Computed values

PBE+D3 predicts that HoRh in Pm-3m has a ΔEf of -0.89 eV/atom. Measurements on HoRh (Pm-3m) find a formation enthalpy of -174 kJ/mol (298 K, high temperature calorimetry).

r2SCAN0 gives NaCrSi2O6 in C2/c a spin moment at the Cr site of 2.44 μB. In experiments on it, the ordered moment is 2.3 μB (for Cr).

optB88-vdW gives Mo2N in I41/amd a bulk modulus K of 300 GPa. Measurements on Mo2N (phase not stated) find a bulk modulus of 301 GPa.

r2SCANh predicts that scheelite-type SrWO4 (structure from r2SCAN relaxation) has a calculated minimum direct band gap of 5.83 eV.

vdW-DF2 gives D03 Fe3Ga an average volume per atom of 12.8 Å3/atom. In experiments on Fe3Ga (Pm-3m), the volume is 12.67 Å³/atom (diffraction).

r2SCAN+D4 gives B1 NaI a lattice parameter a of 6.430 Å. As measured, NaI (Fm-3m) has a = 6.47 Å.

evGW0 gives cadmoselite (CdSe) (after r2SCAN+rVV10 structural relaxation) a calculated minimum direct band gap of 1.93 eV. Experimentally, it has a band gap of 1.73 eV (wurtzite, at Γ).

mTASK predicts that hexagonal Pr2O3 (structure from r2SCAN relaxation) (remark: 4f levels left out) has a calculated minimum direct band gap of 5.95 eV.